Calculated properties

Na3Cl2Br (Immm) by PET-OMat-S+D3(BJ) (machine-learned potential) → ΔE_f -2.0 eV atom⁻¹
orthorhombic Sn3GeSi2 (Imm2) by GGA-PBE → a-axis lattice constant 4.293 Å, lattice parameter b 4.325 Å, length of lattice vector c 18.44 Å, mass per unit volume 4.703 g/cc, average distance from each atom to its closest neighbor 2.599 Å
orthorhombic GeSiO4 (Cmmm) by HSE → calculated bandgap 5.1 eV
MnCoNi6 (P4/mmm), -1.6% biaxial strain in the (001) plane by GGA-PBEsol → mean atomic volume 10 Å^3/atom
monoclinic TaVS5 (Pm) by DFT-LDA → DOS within ~0.2 eV of E_F 0.487 states/eV per atom
tetragonal MnFePt3Ni3 (P-4m2), (001) in-plane biaxial strain of -1.5% by r²SCAN → magnetic moment per atom 1.3 μ_B/atom
trigonal TaWMoC3 (P3m1) by MACE-MPA-0 (machine-learned potential) (remark: without LO-TO splitting) → highest phonon wavenumber at q = 0 (without LO–TO splitting) 577 cm^-1
1T-PtSe2, pressurized to 3 GPa by PBE+D3(BJ) → mean atomic volume 19 Å^3/atom; vs lab value: PtSe2 (P-3m1) at ambient pressure: volume 20.18 Å³/atom (diffraction)